Computed values

| Compound | Space group | System | Theory | Remark | Result | observed |
|---|---|---|---|---|---|---|
| Mg16SeS15 | I-43m | (321) surface | r2SCAN meta-GGA | perhaps lowered by a distortion | surface energy σ 0.96 J/m² | - |
| Ca2ZnN2 | #139 | - | HSE06 hybrid DFT | - | calculated band gap 1.64 eV | band gap = 1.6 eV (crystalline Ca2ZnN2, powder) |
| 6H-perovskite NaBa3Ir2O9 | - | - | r2SCAN meta-GGA | the magnetic order is undecided | magnetization M 0.00 μB/atom | - |
| PbMg15Te8S8 | #5 | - | DD-RSH-CAM with spin-orbit coupling | - | calculated band gap 2.93 eV | - |